DFT results

DFT (PBE) gives AgLiTaNbO₆ in R3, rhombohedral (uniaxial [0001] strain of +2%, laterally clamped) (remark: doubtful) a hole effective mass mh* harmonically averaged over directions of 1.778 m_0.
DFT (PBEsol) gives ordered GeS₁.₂₅Te₀.₂₅Se₀.₅ in Cm, monoclinic a formation energy from the elements of -0.2 eV/atom.
DFT-LDA gives ordered In₀.₆₂₅Sc₀.₃₇₅N in P-4, tetragonal (remark: doubtful: it includes the strain energy of another functional's geometry) a formation energy from the elements of -1.0 eV/atom.
DFT (PBEsol) predicts that PtNi3Cu2Al4 in P3m1 (+1% biaxial strain in the (10-10) plane) has a density of electronic states g(E) within roughly 0.2 eV on either side of the Fermi level of 0.516 states/eV per atom, a strain energy per atom of 1.944 meV per atom and an avg. in-plane stress (+ = tension) of 2.325 GPa.
RPBE gives an ultrathin sheet of InSe a frequency of the lowest Γ-point optical mode (negative values denote imaginary frequencies) of 36.84 cm⁻¹.
DFT (PBE) gives ordered MgSn₀.₅Si₀.₅O₃ in Cm, monoclinic (fixed Mg₂SiGeO₆ cell) an electron band mass of 0.38 m_0.
DFT-LDA predicts that Co₂RuSi₆ in P-3m1, trigonal has a volume per atom of 13 Å³ per atom.
MACE-MPA-0 (machine-learned potential) predicts that Ga3PAs2 in Imm2 (on the lattice of In3PAs2) has a compression modulus of 18 GPa.
DFT (PBE) predicts that an ultrathin sheet of GaS (uniaxial strain εyy = +3%, y in-plane and ⊥ shortest lattice vector) (remark: without LO-TO splitting) has a highest Γ-point phonon frequency of 350 cm⁻¹.
LDA (VWN) gives TiMoTe4 in Pmn21 a density of electronic states g(E) within roughly 0.4 eV on either side of the Fermi level of 0.573 states/eV per atom.
DFT (PBE) gives ordered W₀.₅Mo₀.₅S₁.₅Se₀.₅ in P3m1, trigonal (uniaxial [0001] strain of -3.6%, laterally clamped) a computed E_gap of 0.4 eV.
SCAN gives Tl in P63/mmc a volume per atom of 30 Å³ per atom. Experiment gives it a volume of 28.57 Å³/atom (297 K, diffraction).
WC gives HfVSe₄ in Cmmm, orthorhombic (remark: doubtful: it includes the strain energy of another functional's geometry) a formation energy from the elements of -0.8 eV/atom.
DFT (PBEsol) predicts that CsCl-type AuCd (+1.6% (001) biaxial strain) has a frequency of the lowest Γ-point optical mode (negative values denote imaginary frequencies) of 117.6 cm⁻¹.
DFT (PBE) gives WMoN2 in Pmma (+2.4% biaxial strain in the (010) plane, other dimensions held) a strain energy per atom of 30.78 meV per atom and an avg. in-plane stress (+ = tension) of 19.23 GPa.
DFT (PBEsol) predicts that InScO3 in R3m has a hole effective mass mh* harmonically averaged over directions of 0.689 m_0.
DFT-LDA gives Cu₂InScO₄ in P2/m, monoclinic a ΘD (elastic) of 381.1 K.
CHGNet 0.3.0 (machine-learned potential) gives AlB₅N₆ in R3, rhombohedral (pressurized to 2 GPa) a volume per atom of 7 Å³ per atom.
PBE+U predicts that HgMnFeO₄ in Pc, monoclinic has a volume per atom of 12 Å³ per atom.
DFT (r2SCAN) gives ordered Mg₀.₅Cd₀.₂₅Zn₀.₂₅S in P4mm, tetragonal an electron band mass of 0.34 m_0.
DFT (r2SCAN) predicts that Ge₁₁Si₃ in Cm, monoclinic has a formation energy from the elements of 0.0 eV/atom.
DFT (r2SCAN) gives Cu₂AgIn in F-43m, cubic a frequency of the lowest Γ-point optical mode (negative values denote imaginary frequencies) of 111.0 cm⁻¹.
HSE06@PBE gives Sr₂NCl in R-3m, rhombohedral ((0001)-plane biaxial strain: -4.5%, cell clamped out of plane) a computed direct gap Eg,dir of 2.954 eV.
DFT (r2SCAN) predicts that Ge₂SiN₄ in R3m, rhombohedral (+1.5% (0001) biaxial strain) has a hole effective mass mh* harmonically averaged over directions of 0.691 m_0.